Computed values

PBEsol predicts that K5CuBi2 [R-3m] (remark: doubtful) has a hole effective mass (harmonic mean over directions) of 0.832 m_0.

r²SCAN+D4 predicts that Cd3Be5S4Se4 [P3m1] (at 4 GPa) has a mean atomic volume of 18.4 Å^3/atom.

HSE06@PBE predicts that KBe2BO3H2 [R32, rhombohedral] has a calculated band gap of 6.02 eV.

rVV10 predicts that C2H8FN4O4P [Cc, monoclinic] (-1.6% uniaxial deformation along [001]) has a mean atomic volume of 9.3 Å^3/atom. Measurements on unstrained C2H8FN4O4P (Cc) find a volume of 9.40 Å³/atom (120 K, diffraction).

r2SCAN gives Sr3Cu2Sn2 [Immm, orthorhombic] a DOS within ~0.2 eV of EF of 0.545 states/eV per atom.

HSE06 predicts that HNiOF [R3m, rhombohedral] (spin arrangement: tetrahedral) has a maximum spin magnetic moment on a single atom of 1.740 Bohr magnetons and a ΔE with respect to the FM-start solution of 8.072 meV per Ni atom.

PBEsol predicts that MgHgSe2 [P-4m2] has a mean atomic volume of 27.5 Å^3/atom.

HSE06 gives Cu2ZnZrSe4 [Fmm2, orthorhombic] a calculated band gap of 1.81 eV.

SOGGA11 gives Ba4Sn3O10 [I4/mmm, tetragonal] an electron effective mass of 0.37 m_0.

HSE06 gives Li3PSe4 [Pmn2_1, orthorhombic] (-0.8% biaxial strain parallel to (010)) a calculated band gap of 2.92 eV.

PBEsol gives EuCa6 [R-3] (+1.2% biaxial strain in the (0001) plane) a magnetic moment of 1.08 μB per atom.

PBEsol predicts that RbMgIrCl6 [P312, trigonal] has an index of refraction at 193 nm of 1.693, an optical constant k at λ = 193 nm of 0.932, a mean long-wavelength refractive index of 1.749 and a refractive index difference ne − no of -0.172.